EAM (force field) gives MoTa₂Ti (P4/mmm, tetragonal) a VRH shear modulus G of 66.71 GPa, a VRH-averaged elastic modulus E of 177.7 GPa, an E − E(Immm) of 10.73 meV/atom, a Poisson's ratio (Hill) of 0.332, an aggregate compressional wave velocity V_P of 4.667 km s⁻¹ and an aggregate shear-wave velocity V_S of 2.341 km s⁻¹. Measurements on unstrained GaTe (C2/m) find a volume of 29.94 Å³/atom (diffraction). DFT-r2SCAN gives NaCl-type GaTe (+0.5% uniaxial strain along [110]) a mean atomic volume of 25 Å³/atom. OFR2 gives Al₅Ni₃PtCo (P4mm, tetragonal) (P4mm order with 18% unlike pairs) a calculated energy gap of 0.0 eV. DFT-HSE06 gives Sc₂CaO₄ (Pnma, orthorhombic) (+4.5% uniaxial strain along [010], other dimensions held) a calculated energy gap of 5.2 eV. DFT-r2SCAN predicts that Zn₃Be₃S₄Te₂ (P3m1, trigonal) (+0.75% biaxial strain in the (0001) plane) has a calculated minimum vertical band gap of 1.855 eV. In experiments on FeCuSb (P4/nmm), the ordered moment is 1.5 μB (for Fe, neutron powder diffraction). rVV10 gives FeCuSb (P4/nmm, tetragonal) a C13 of 62.88 GPa, a C33 of 163.1 GPa, a C44 of 43.76 GPa, a maximum site-projected spin moment of 2.407 Bohr magnetons, a MCA energy (positive for easy-axis anisotropy) of -0.164 meV/atom and a K_u of -1.591 MJ/m³. PET-OMat-S (machine-learned potential) gives wurtzite BP (P6₃mc, hexagonal) (+2.25% shear strain between [1-100] and [11-20]) a strain energy of 2.923 meV/atom and a shear component of the stress tensor of 3.566 GPa. mBEEF gives C₃H₆N₁₀O₃ (P1, triclinic) (at 6 GPa) a harmonic mean of the directional hole effective masses of 1.909 m_e.